Calculated properties

formula, space group, case, functional, remark, theoretical band gap Eg [eV], measured
La2YNi(001), Pnma, 9.4 Å film, DFT (PBEsol), -, 0.00, -
In4GaP4As, I-4m2, "(100) surface, 8.2 Å film", HSE06 hybrid DFT, -, 1.75, -
Co3PtPd, R3m, "(11-20) surface, 9.2 Å film", DFT (PBEsol), -, 0.00, -
GaAl2PSb2, Imm2, -, MS-PBEl, -, 0.73, -
SrMg4Ag2(001), P4_2/mnm, 4.6 Å film, HSE06 hybrid DFT, -, 0.00, -
NiPS(110), Pca2_1, 7.7 Å film, optB86b-vdW, -, 0.00, -
Sc2RuZn2(110), I4/mmm, 6.8 Å film, HISS, -, 0.00, -
Ga8Te5Se2S, Pm, -, GW (G₀W₀@r2SCAN), -, 1.39, -
SnTe3, P4/nmm, -, HSE06 hybrid DFT, -, 0.00, -
La3Al4Ge2(010), C2/m, 4.3 Å film, HSE06 hybrid DFT, -, 0.00, -
Au6In2Sn, C2/m, -, WC, -, 0.00, -
beta-PtAl, -, -, LAK, -, 0.00, "PtAl (cubic chiral B20 (FeSi type), P213): band gap = 0 eV (metallic, no gap)"
HgIn4As4Se, R3m, -, HSE06 hybrid DFT, -, 0.28, -
ilmenite-type ZnTiO3(10-11), -, 12.5 Å film, HSE06 hybrid DFT, -, 4.68, bulk ZnTiO3 (R-3): band gap = 3.1 eV
LaSbO4, C2/c, -, DFT (PBEsol), -, 2.40, -
CaAuBiSe3, P21/m, -, HSE06 hybrid DFT, -, 0.67, -
MgNbOsGa(110), F-43m, 15.5 Å film, HISS+SOC, -, 0.00, -
SrPdP, P-6m2, -, HSE06 hybrid DFT, -, 0.00, -
ZnNbF6(11-20), P312, 12.5 Å film, HSEsol, -, 0.00, -
La3SmN4, Pm-3m, -, HISS, "doubtful: the run may have ended in a false, metastable or unconverged electronic or spin state", 0.00, -
matlockite-type BaFI, P4/nmm, -, HSE06@PBE, -, 4.83, -
Ta4MoVC6(100), C2/m, 9.3 Å film, r2SCAN meta-GGA, -, 0.00, -
Ba2AuO2Cl, R-3m, -, HSE06 hybrid DFT, -, 3.60, -
Nb3MoRu(110), Cmcm, 8.7 Å film, HSE06 hybrid DFT, -, 0.00, -